Calculated properties

| formula | space group | case | functional | result | measured |
|---|---|---|---|---|---|
| α-SnS | Pnma | -3.6% biaxial strain in the (010) plane | DFT-r2SCAN | cell length a 10.94 Å; unit-cell edge length b 4.041 Å; cell length c 4.385 Å; density 5.167 g cm⁻³; mean distance to the closest neighbouring atom 2.622 Å; shortest center-to-vertex distance in the S coordination polyhedron 2.622 Å | SnS (Pnma): a = 11.2, b = 3.987, c = 4.334 Å (diffraction, on the paper's own axes); unstrained SnS (orthorhombic, Pnma): density 5.22 g/cm³ (298 K) |
| ordered Mg0.5Hg0.5S | R3m, No. 160 | at 4 GPa | DFT-r2SCAN | cell length a 4.030 Å; cell length c 19.53 Å; density 5.242 g cm⁻³; mean distance to the closest neighbouring atom 2.431 Å; shortest center-to-vertex distance in the Hg coordination polyhedron 2.510 Å; largest Hg–ligand distance in the first coordination shell 2.515 Å | - |
| Sc8Si5C | I-4 | - | DFT-r2SCAN | cell length a 7.954 Å; cell length c 8.253 Å; density 3.257 g cm⁻³; mean distance to the closest neighbouring atom 2.548 Å | - |
| TiTaSb | I4/mmm, No. 139 | - | DFT-r2SCAN | cell length a 4.034 Å; cell length c 14.33 Å; density 9.982 g cm⁻³; mean distance to the closest neighbouring atom 2.813 Å; shortest center-to-vertex distance in the Ta coordination polyhedron 2.853 Å; largest Ta–ligand distance in the first coordination shell 3.028 Å | - |
| Ga3AlPN3 | Pm | -0.8% uniaxial strain along [100] | DFT-r2SCAN | cell length a 5.383 Å; unit-cell edge length b 3.325 Å; cell length c 5.816 Å; density 4.932 g cm⁻³; mean distance to the closest neighbouring atom 1.989 Å; shortest center-to-vertex distance in the P coordination polyhedron 2.208 Å | - |
| Hf2N2S | P63/mmc, No. 194 | - | DFT-r2SCAN | cell length a 3.581 Å; cell length c 12.79 Å; density 9.751 g cm⁻³; mean distance to the closest neighbouring atom 2.251 Å | - |
| Nb3Te | Pm-3n, No. 223 | - | DFT-r2SCAN | cell length a 5.270 Å; density 9.218 g cm⁻³; mean distance to the closest neighbouring atom 2.713 Å | a = 5.261 Å |
| ordered Cd0.8Zn0.2S0.8Se0.2 | R3m, No. 160 | +2.4% biaxial strain in the (0001) plane | DFT-r2SCAN | cell length a 4.222 Å; cell length c 49.63 Å; density 4.697 g cm⁻³; mean distance to the closest neighbouring atom 2.507 Å; shortest center-to-vertex distance in the Zn coordination polyhedron 2.334 Å; largest Zn–ligand distance in the first coordination shell 2.539 Å | - |